Gd3SbO3 (C2/m): calculated and measured properties

Volume: calculated: DFT-PBE 19.61 Å³/atom; DFT (r2SCAN) 19.3 Å³/atom | lab: 19.30 Å³/atom (293 K, diffraction)